{"compound": "Ba2ZrPbO6", "space_group": "P4/mmm", "method": "PBEsol", "average volume per atom [A^3/atom]": 15}
{"compound": "La4Zr3O12", "space_group": "R-3", "method": "PBE", "average volume per atom [A^3/atom]": 14}
{"compound": "Li4ZrTiSi2O10", "space_group": "P4mm", "system": "(001) plane strained biaxially by -1.2%", "method": "rigid-ion Morse (force field)", "remark": "doubtful: it relaxed to a cell whose proportions differ from the given one's by over 8%", "average volume per atom [A^3/atom]": 10}
{"compound": "B1 AgBr", "method": "r2SCAN", "average volume per atom [A^3/atom]": 24, "observed": "volume = 24.04 Å³/atom (diffraction)"}